DFT results

wüstite (iron(II) oxide) (+2% (001) biaxial strain, out-of-plane dimension fixed) was studied in LDA, where its mean Fermi speed equals 2.903 10⁵ m/s, its maximum atom-resolved spin moment equals 3.492 μB and its mean in-plane stress (negative in compression) equals 6.487 GPa. In experiments on FeO (Fm-3m), the ordered moment is 4.03 μB (for Fe, for the composition Fe₀.₉₉O, at 8 K, by neutron diffraction, on a powder).

Within PBE+D3(BJ), S (sulfur) (space group No. 221) is found to have a density of electronic states g(E) within roughly 0.2 eV on either side of the Fermi level of 0.450 states/eV per atom and a mean Fermi speed of 14.88 10⁵ m/s.